DFT results

1. orthorhombic In2RuSc (space group #63): r2SCAN mean interband ε2 from 800 to 2500 nm 24
2. tetragonal Cu2AgSiSe4 (space group #121): r2SCAN band centre from the Fermi level (filled shells, Se 4p) -3.39 eV
3. C9H7N5 (space group P-1): r2SCAN+rVV10 electron mass (at 14° from [110]) 1.8 m_e, electron mass (at 20° from the normal to the bc plane) 4.1 m_e, electron mass (at 15° from the normal to the ab plane) 8.4 m_e
4. rhombohedral BaCo3C4O12 (space group #146): r2SCAN+U bulk modulus 89 GPa
5. orthorhombic MnSr2Te3 (space group #62): r2SCAN+rVV10 distance to the next valence band of its spin 0.00 eV
6. tetragonal NbP2S8 (space group #118): r2SCAN volume 25.4 Å³/atom; vs experiment: volume 23.78 Å³/atom (diffraction)
7. BiHfTaO6 (space group P-31c): r2SCAN shifted to the HSE06 gap refractive index at long wavelengths 2.21, electronic permittivity 4.88, refractive index at 589 nm 2.28, birefringence at long wavelengths 0.058, birefringence at 589 nm 0.054, Abbe number 23
8. tetragonal Al2AuZr2 (space group #127): r2SCAN mean Bader basin volume (Zr) 16.6 Å³, mean Bader basin volume (Au) 32.0 Å³, mean Bader basin volume (Al) 14.4 Å³
9. hexagonal Al2Ni3Ca (space group #191): r2SCAN interband ε2 (0.5 eV) 68, interband ε2 (0.75 eV) 68, interband ε2 (1 eV) 42, interband ε2 (1.25 eV) 24, interband ε2 (1.5 eV) 17, interband ε2 (2 eV) 7.8
10. triclinic Fe4Zn3Bi6O24 (space group #2): r2SCAN+U formation energy -1.19 eV/atom
11. orthorhombic Fe2ScBC (space group #63): r2SCAN field gradient Vzz (B) 0.86 ×10²¹ V/m², field gradient's asymmetry (B) 0.16, quadrupole coupling size (B) 0.844 MHz, highest NQR line (B) 0.424 MHz, field gradient Vzz (C) -1.54 ×10²¹ V/m², field gradient's asymmetry (C) 0.53
12. orthorhombic Pd5Mn2Sb (space group #55): r2SCAN volume 15.8 Å³/atom